Calculated properties

Crystal; Space group; Case; Functional; Remark; Result; observed
Nb₅N₆; P6₃/mcm, hexagonal; dilute Sb solute; r2SCAN; -; "Sb solution enthalpy 3.85 eV; dissolution energy of antimony at saturation 3.85 eV; change in supercell volume due to one Sb atom 5.1 Å³"; -
MgHo₂Te₄; Fd-3m, cubic; -; r2SCAN; -; B0 44 GPa; -
wurtz-stannite copper zinc silicon sulfide; -; -; a search for surface states (r²SCAN); -; computed Eg(surface, semilocal) 1.73 eV; -
Zn₂LiRbO₃; P4₂/mnm, tetragonal; -; HSE06; -; computed VBM–CBM gap 3.71 eV; -
TiVC2; R-3m; -; r2SCAN; -; "shear elastic modulus 217 GPa; elastic modulus (E) 522 GPa"; -
Cu₄Ba₃Sb₄(80-1) surface; C2/m, monoclinic; -; r2SCAN; -; work function 3.43 eV; -
EuMg2Ag; Cmcm; (010) surface; r2SCAN; -; adsorption energy of the undissociated NH₃ molecule with the r²SCAN meta-GGA -0.75 eV; -
Pd₂CaNaSi; C2, monoclinic; -; LDA; -; net magnetization 0.00 μB per atom; -
orthorhombic CaTiO3; Pnma; -; r²SCANh; -; ΔEf -3.47 eV/atom; formation enthalpy -1660.6 kJ/mol (298 K)
Ca₂SrLi; P4mm, tetragonal; -; r2SCAN; -; "shear elastic modulus 8 GPa; elastic modulus (E) 20 GPa"; -
NbNd₂KO₆; P2₁/c, monoclinic; -; HSE06; 4f levels left out; computed VBM–CBM gap 5.16 eV; -
Al₃PdNb₂(21-30) surface; P6₃/mmc, hexagonal; -; r2SCAN; -; work function 4.28 eV; -
Lu7Nb8VC16; P-1; compare: mixture; RPBE against the same mixture relaxed again; -; ΔE_RPBE vs. competing-phase mixture 35 meV per atom; -
Ta; Im-3m; -; r2SCAN; -; V/N 18.1 Å3/atom; volume 18.06 Å³/atom (diffraction)
MgPb₂TeO₆; Fm-3m, cubic; -; HSE06; -; computed VBM–CBM gap 4.22 eV; -
Ta₃ZrC₄; Cmmm, orthorhombic; neutral vacant C site, C-rich conditions; r2SCAN; -; E_form 0.70 eV; -
Sn2Te3; Pnma; -; r2SCAN; -; "shear elastic modulus 8 GPa; elastic modulus (E) 20 GPa"; -
InPt₂Y₂; P4/mbm, tetragonal; -; r2SCAN; -; net magnetization 0.00 μB per atom; -
YRbCs₂F₆; Fm-3m, cubic; -; r2SCAN; -; B0 32 GPa; -
iron(II) hydrazinium sulfate; P-1, triclinic; -; r²SCAN+rVV10; -; net magnetization 0.00 μB per atom; -
Pd₂Te; Pnma, orthorhombic; -; r²SCAN+rVV10; -; "shear elastic modulus 15 GPa; elastic modulus (E) 44 GPa"; -
Al₂GaN₃; Cm, monoclinic; -; r²SCAN+rVV10; -; net magnetization 0.00 μB per atom; -
zirconium(IV) nitride; Pnma, orthorhombic; -; HSE06; -; computed VBM–CBM gap 1.98 eV; band gap 1.8 eV (optical absorption)
SnNiNa₂O₄; P2/m, monoclinic; -; r²SCAN+U; -; B0 116 GPa; -